hexagonal ZrBaSi3O9 (space group P-6c2, No. 188) | r²SCAN shifted to the HSE06 gap | refractive index n (λ → ∞) 1.66 | ε∞ 2.76 | index of refraction at 589 nm 1.68 | long-wavelength birefringence 0.000 | optical birefringence at 589 nm 0.001 | Abbe's number 60; vs measured: refractive index = 1.675 (at 589 nm, in the basal plane)
monoclinic Cs6BrCl5 (space group C2/m, No. 12) | r²SCAN+rVV10 shifted to the HSE06 gap | refractive index n (λ → ∞) 1.59 | ε∞ 2.52 | index of refraction at 589 nm 1.61 | long-wavelength birefringence 0.000 | optical birefringence at 589 nm 0.000 | Abbe's number 46
CaV2O6 (space group P-31m) | r²SCAN shifted to the HSE06 gap | refractive index n (λ → ∞) 2.44 | ε∞ 5.96 | index of refraction at 589 nm 2.63 | long-wavelength birefringence 0.291 | optical birefringence at 589 nm 0.391 | Abbe's number 8.9
hexagonal BaLiSb (space group P63/mmc, No. 194) | r²SCAN+rVV10 shifted to the HSE06 gap | refractive index n (λ → ∞) 2.91 | ε∞ 8.49 | index of refraction at 589 nm 3.94 | long-wavelength birefringence 0.156 | optical birefringence at 589 nm 0.309 | photon energy at which the direct absorption coefficient reaches 1 μm⁻¹ 1.48 eV
Yb2O2(CO3) (space group Cmcm) | r²SCAN shifted to the HSE06 gap | refractive index n (λ → ∞) 1.80 | ε∞ 3.24 | index of refraction at 589 nm 1.82 | long-wavelength birefringence 0.137 | optical birefringence at 589 nm 0.148 | Abbe's number 54
orthorhombic ScFeSr2O5 (space group Cmc21, No. 36) | r²SCAN+U shifted to the HSE06 gap | refractive index n (λ → ∞) 1.97 | ε∞ 3.88 | index of refraction at 589 nm 2.02 | long-wavelength birefringence 0.046 | optical birefringence at 589 nm 0.050 | Abbe's number 28
orthorhombic TiNaKS3 (space group Cmcm, No. 63) | r²SCAN+rVV10 shifted to the HSE06 gap | refractive index n (λ → ∞) 2.23 | ε∞ 4.97 | index of refraction at 589 nm 2.48 | long-wavelength birefringence 0.231 | optical birefringence at 589 nm 0.444 | photon energy at which the direct absorption coefficient reaches 1 μm⁻¹ 2.43 eV
orthorhombic IrInS (space group Pmn21, No. 31) | r²SCAN shifted to the HSE06 gap | refractive index n (λ → ∞) 3.94 | ε∞ 15.6 | index of refraction at 589 nm 4.54 | long-wavelength birefringence 0.232 | optical birefringence at 589 nm 0.835 | photon energy at which the direct absorption coefficient reaches 1 μm⁻¹ 1.23 eV
monoclinic ULa2Ca3P6 (space group C2/m, No. 12) | r²SCAN+rVV10 shifted to the HSE06 gap | refractive index n (λ → ∞) 3.36 | ε∞ 11.3 | index of refraction at 589 nm 3.82 | long-wavelength birefringence 0.162 | optical birefringence at 589 nm 0.913 | photon energy at which the direct absorption coefficient reaches 1 μm⁻¹ 1.34 eV
tetragonal ReNa3F8 (space group I4/mmm, No. 139) | r²SCAN shifted to the HSE06 gap | refractive index n (λ → ∞) 1.55 | ε∞ 2.41 | index of refraction at 589 nm 1.57 | long-wavelength birefringence 0.001 | optical birefringence at 589 nm 0.000 | Abbe's number 49
ilmenite-type SnTiO3 | r²SCAN+rVV10 shifted to the HSE06 gap | refractive index n (λ → ∞) 2.33 | ε∞ 5.44 | index of refraction at 589 nm 2.52 | long-wavelength birefringence 0.141 | optical birefringence at 589 nm 0.198 | photon energy at which the direct absorption coefficient reaches 1 μm⁻¹ 2.37 eV
RaFeF6 (space group C2/m) | r²SCAN+U shifted to the HSE06 gap | refractive index n (λ → ∞) 1.71 | ε∞ 2.93 | index of refraction at 589 nm 1.86 | long-wavelength birefringence 0.065 | optical birefringence at 589 nm 0.052 | photon energy at which the direct absorption coefficient reaches 1 μm⁻¹ 2.19 eV
trigonal TlNaSO4 (space group P31c, No. 159) | r²SCAN shifted to the HSE06 gap | refractive index n (λ → ∞) 1.65 | ε∞ 2.73 | index of refraction at 589 nm 1.68 | long-wavelength birefringence 0.008 | optical birefringence at 589 nm 0.010 | Abbe's number 41
cubic VCdK2Cl6 (space group Fm-3m, No. 225) | r²SCAN+U+rVV10 shifted to the HSE06 gap | refractive index n (λ → ∞) 1.73 | ε∞ 2.99 | index of refraction at 589 nm 1.76 | Abbe's number 39 | photon energy at which the direct absorption coefficient reaches 1 μm⁻¹ 5.38 eV | theoretical absorption onset energy minus bandgap 2.44 eV
orthorhombic Sc2PbSe4 (space group Pnma, No. 62) | r²SCAN+rVV10 shifted to the HSE06 gap | refractive index n (λ → ∞) 3.03 | ε∞ 9.21 | index of refraction at 589 nm 3.45 | long-wavelength birefringence 0.050 | optical birefringence at 589 nm 0.077 | photon energy at which the direct absorption coefficient reaches 1 μm⁻¹ 2.52 eV
orthorhombic TcNpCa2N5 (space group Cmc21, No. 36) | r²SCAN shifted to the HSE06 gap | refractive index n (λ → ∞) 3.54 | ε∞ 12.5 | index of refraction at 589 nm 2.88 | long-wavelength birefringence 0.945 | optical birefringence at 589 nm 0.164 | photon energy at which the direct absorption coefficient reaches 1 μm⁻¹ 1.09 eV
monoclinic GeSi2As3 (space group C2/m, No. 12) | r²SCAN+rVV10 shifted to the HSE06 gap | refractive index n (λ → ∞) 3.27 | ε∞ 10.7 | index of refraction at 589 nm 3.86 | long-wavelength birefringence 0.157 | optical birefringence at 589 nm 0.109 | photon energy at which the direct absorption coefficient reaches 1 μm⁻¹ 1.91 eV
TlTbIn2Cl6 (space group R3) | r²SCAN+rVV10 shifted to the HSE06 gap | refractive index n (λ → ∞) 2.02 | ε∞ 4.07 | index of refraction at 589 nm 2.10 | long-wavelength birefringence 0.026 | optical birefringence at 589 nm 0.049 | Abbe's number 16
monoclinic NpScK2Te4 (space group P2/m, No. 10) | r²SCAN+rVV10 shifted to the HSE06 gap | refractive index n (λ → ∞) 2.59 | ε∞ 6.71 | index of refraction at 589 nm 3.28 | long-wavelength birefringence 0.362 | optical birefringence at 589 nm 1.100 | photon energy at which the direct absorption coefficient reaches 1 μm⁻¹ 1.46 eV
tetragonal Ca3Rb4H10 (space group I4/mmm, No. 139) | r²SCAN shifted to the HSE06 gap | refractive index n (λ → ∞) 1.66 | ε∞ 2.77 | index of refraction at 589 nm 1.71 | long-wavelength birefringence 0.002 | optical birefringence at 589 nm 0.003 | Abbe's number 21
monoclinic GaTlK2Cl4 (space group P2/m, No. 10) | r²SCAN+rVV10 shifted to the HSE06 gap | refractive index n (λ → ∞) 1.82 | ε∞ 3.33 | index of refraction at 589 nm 1.87 | long-wavelength birefringence 0.004 | optical birefringence at 589 nm 0.004 | Abbe's number 24
monoclinic Np2AgLi3S6 (space group C2/m, No. 12) | r²SCAN shifted to the HSE06 gap | refractive index n (λ → ∞) 2.69 | ε∞ 7.23 | index of refraction at 589 nm 2.67 | long-wavelength birefringence 0.353 | optical birefringence at 589 nm 0.122 | photon energy at which the direct absorption coefficient reaches 1 μm⁻¹ 1.45 eV
CoPS (space group Pca21) | r²SCAN shifted to the HSE06 gap | refractive index n (λ → ∞) 3.78 | ε∞ 14.3 | index of refraction at 589 nm 4.41 | long-wavelength birefringence 0.009 | optical birefringence at 589 nm 0.029 | photon energy at which the direct absorption coefficient reaches 1 μm⁻¹ 2.55 eV
tetragonal VCoMg6O8 (space group P4/mmm, No. 123) | r²SCAN+U shifted to the HSE06 gap | refractive index n (λ → ∞) 1.84 | ε∞ 3.37 | index of refraction at 589 nm 1.93 | long-wavelength birefringence 0.067 | optical birefringence at 589 nm 0.246 | photon energy at which the direct absorption coefficient reaches 1 μm⁻¹ 2.47 eV